Calculated properties

[DFT (r2SCAN)] intermetallic YAu₄In [Cmmm]: stiffness matrix element C44 = 25.2 GPa, stiffness matrix element C55 = 12.0 GPa, stiffness matrix element C66 = 29.5 GPa
[DFT (r2SCAN)] intermetallic Y₃IrAg₂ [Cmmm]: stiffness matrix element C11 = 133 GPa, stiffness matrix element C12 = 64.0 GPa, stiffness matrix element C13 = 67.7 GPa, stiffness matrix element C22 = 138 GPa, stiffness matrix element C23 = 69.9 GPa, stiffness matrix element C33 = 114 GPa
[r2SCAN+rVV10] barium calcium telluride Ba₅CaTe₆ [C2/m]: stiffness matrix element C46 = 10.6 GPa
[r2SCAN+U] calcium yttrium manganese oxide Ca₃YMn₄O₁₂ [Pm]: stiffness matrix element C11 = 302 GPa, stiffness matrix element C12 = 139 GPa, stiffness matrix element C13 = 126 GPa, stiffness matrix element C22 = 310 GPa, stiffness matrix element C23 = 127 GPa, stiffness matrix element C33 = 283 GPa
[DFT (r2SCAN)] Ir2Al8Ge [C2/m]: stiffness matrix element C44 = 83.5 GPa, stiffness matrix element C55 = 86.9 GPa, stiffness matrix element C66 = 79.8 GPa, stiffness matrix element C15 = 3.5 GPa, stiffness matrix element C25 = -11.1 GPa, stiffness matrix element C35 = 6.4 GPa
[r2SCAN+U+rVV10] C₁₂H₁₈Dy₂N₂NiO₂₀ [P1̄]: stiffness matrix element C45 = -0.4 GPa, stiffness matrix element C46 = 0.5 GPa, stiffness matrix element C56 = 1.8 GPa
[DFT (r2SCAN)] lanthanum arsenide LaAs₃ [C2/m]: stiffness matrix element C11 = 118 GPa, stiffness matrix element C12 = 53.3 GPa, stiffness matrix element C13 = 38.8 GPa, stiffness matrix element C22 = 115 GPa, stiffness matrix element C23 = 50.8 GPa, stiffness matrix element C33 = 104 GPa
[r2SCAN+rVV10] La₂SbN [Pnma]: stiffness matrix element C11 = 73.4 GPa, stiffness matrix element C12 = 34.7 GPa, stiffness matrix element C13 = 29.3 GPa, stiffness matrix element C22 = 103 GPa, stiffness matrix element C23 = 54.8 GPa, stiffness matrix element C33 = 43.5 GPa
[DFT (r2SCAN)] intermetallic NbCoIrZn [F4̄3m]: stiffness matrix element C11 = 270 GPa, stiffness matrix element C12 = 191 GPa, stiffness matrix element C44 = 118 GPa
[DFT (r2SCAN)] lanthanum gallium silicide La₃Ga₂Si₄ [C2/m]: stiffness matrix element C46 = 9.9 GPa
[DFT (r2SCAN)] intermetallic ScIr₇ [Fm3̄m]: stiffness matrix element C11 = 526 GPa, stiffness matrix element C12 = 221 GPa, stiffness matrix element C44 = 241 GPa
[DFT (r2SCAN)] intermetallic LaPd₂Al [P6₃/mmc]: stiffness matrix element C11 = 156 GPa, stiffness matrix element C12 = 78.3 GPa, stiffness matrix element C13 = 63.4 GPa, stiffness matrix element C33 = 110 GPa, stiffness matrix element C44 = 26.6 GPa
[DFT (r2SCAN)] intermetallic VMoIr₆ [P6̄m2]: stiffness matrix element C11 = 651 GPa, stiffness matrix element C12 = 203 GPa, stiffness matrix element C13 = 206 GPa, stiffness matrix element C33 = 692 GPa, stiffness matrix element C44 = 179 GPa
[r2SCAN+rVV10] AuSbSe [Cm]: stiffness matrix element C11 = 33.2 GPa, stiffness matrix element C12 = 24.0 GPa, stiffness matrix element C13 = 27.5 GPa, stiffness matrix element C22 = 128 GPa, stiffness matrix element C23 = 51.1 GPa, stiffness matrix element C33 = 78.4 GPa
[r2SCAN+U+rVV10] CoSeO3·H2O [P21/c]: stiffness matrix element C46 = 3.6 GPa
[r2SCAN+rVV10] C₂H₄Li₂N₂O₆S [P2₁/c]: stiffness matrix element C46 = 0.2 GPa
[DFT (r2SCAN)] CaRhZn2 [Cmcm] (remark: elastically unstable): stiffness matrix element C11 = 115 GPa, stiffness matrix element C12 = 33.9 GPa, stiffness matrix element C13 = 57.0 GPa, stiffness matrix element C22 = 63.8 GPa, stiffness matrix element C23 = 15.0 GPa, stiffness matrix element C33 = 70.1 GPa
[r2SCAN+rVV10] 1T'-molybdenum ditelluride: stiffness matrix element C44 = 21.9 GPa, stiffness matrix element C55 = 1.9 GPa, stiffness matrix element C66 = 47.9 GPa, stiffness matrix element C15 = 1.9 GPa, stiffness matrix element C25 = -2.0 GPa, stiffness matrix element C35 = -1.1 GPa
[r2SCAN+rVV10] CH8N3O3P [P21]: stiffness matrix element C46 = 4.8 GPa
[DFT (r2SCAN)] LiAsF6·H2O [Imma]: stiffness matrix element C44 = 16.4 GPa, stiffness matrix element C55 = 15.4 GPa, stiffness matrix element C66 = 20.2 GPa
[r2SCAN+U] barium molybdenum fluoride Ba₂MoF₇ [P1]: stiffness matrix element C24 = 7.6 GPa, stiffness matrix element C25 = 0.4 GPa, stiffness matrix element C26 = -2.1 GPa, stiffness matrix element C34 = 5.9 GPa, stiffness matrix element C35 = 2.5 GPa, stiffness matrix element C36 = 0.1 GPa
[DFT (r2SCAN)] tetragonal tungsten disilicide [I4/mmm]: stiffness matrix element C11 = 452 GPa, stiffness matrix element C12 = 120 GPa, stiffness matrix element C13 = 98.8 GPa, stiffness matrix element C33 = 586 GPa, stiffness matrix element C44 = 220 GPa, stiffness matrix element C66 = 217 GPa; vs experimental value: C11 442.8 GPa, C12 121.7 GPa, C13 81 GPa, C33 552.3 GPa, C44 211.6 GPa, C66 217.5 GPa
[r2SCAN+rVV10] ordered Sn₀.₅Ge₀.₅Te [Pm]: stiffness matrix element C46 = 6.4 GPa
[DFT (r2SCAN)] hafnium palladium arsenide HfPdAs [P6̄2m]: stiffness matrix element C11 = 216 GPa, stiffness matrix element C12 = 130 GPa, stiffness matrix element C13 = 129 GPa, stiffness matrix element C33 = 215 GPa, stiffness matrix element C44 = 67.9 GPa